## Li2ZnGeSe4 (I-4)
HSE06 results
calculated electronic band gap: 2.86 eV
observed: Li2ZnGeSe4 (monoclinic, Pc): band gap 1.86 eV

## Li4Ra3Bi4 intermetallic (Immm)
r²SCAN+rVV10 results
mass density: 7.27 g/cm3
energy relative to competing phases: 6 meV atom⁻¹
atomisation energy per atom: 2.84 eV per atom
N(EF): 0.11 per eV per atom

## silver gold aluminum oxide (AgAu2Al3O6) (C2/m)
r²SCAN results
net magnetic moment μ: 0.00 μ_B/atom

## Hf2LaN10Ta2Y3 (Pm)
r²SCAN results
mean atomic volume: 13.2 Å³/atom

## Au2MgPb4Pt4SnZr4 (I-4)
r²SCAN+rVV10 results
heat of formation: -0.65 eV per atom

## B12C2Mg (Imma)
r²SCAN results
heat of formation: -0.19 eV per atom

## ZrW4Zn intermetallic (P4/nmm), (001)-oriented surface, slab: large
RPBE results
Ead of H using RPBE: -0.14 eV
Ead of N using RPBE: -0.40 eV
RPBE adsorption energy difference E_ads(H) − E_ads(N): 0.25 eV

## cesium scandium selenide (CsSc12Se15) (P-62m)
r²SCAN results
K0: 35 GPa

## AsFeO4 (Pnma)
r²SCAN+U results
heat of formation: -1.52 eV per atom
observed: AsFeO4 (P21/c): formation enthalpy -899 kJ/mol, or -1.553 eV/atom (298.15 K, calorimetry)

## double perovskite InO6Sr2Ta
DD-r²SCANH with spin-orbit coupling results
DD-r2SCANH minimum direct gap minus fundamental gap: 0.14 eV

## aluminum vanadium oxide (AlVO4) (R-3)
r²SCAN+rVV10 results
shear modulus: 45 GPa
Young's modulus (Y): 110 GPa

## Sr3Pt2 intermetallic (R-3)
r²SCAN+rVV10 results
heat of formation: -0.77 eV per atom

## ordered IrTe1.5S0.5 (P63/mmc), spin-restricted
r²SCAN+rVV10 results
mean atomic volume: 22.7 Å³/atom

## Cd3LaPSe3 (R3m), elements: metals
r²SCAN+rVV10 results
minimum anti-site pair energy: 1.62 eV

## Ag2GeS2 (C2/m)
HSE06 results
calculated electronic band gap: 0.57 eV

## AlAsGeO6 (Pmn21)
r²SCAN results
shear modulus: 131 GPa
Young's modulus (Y): 324 GPa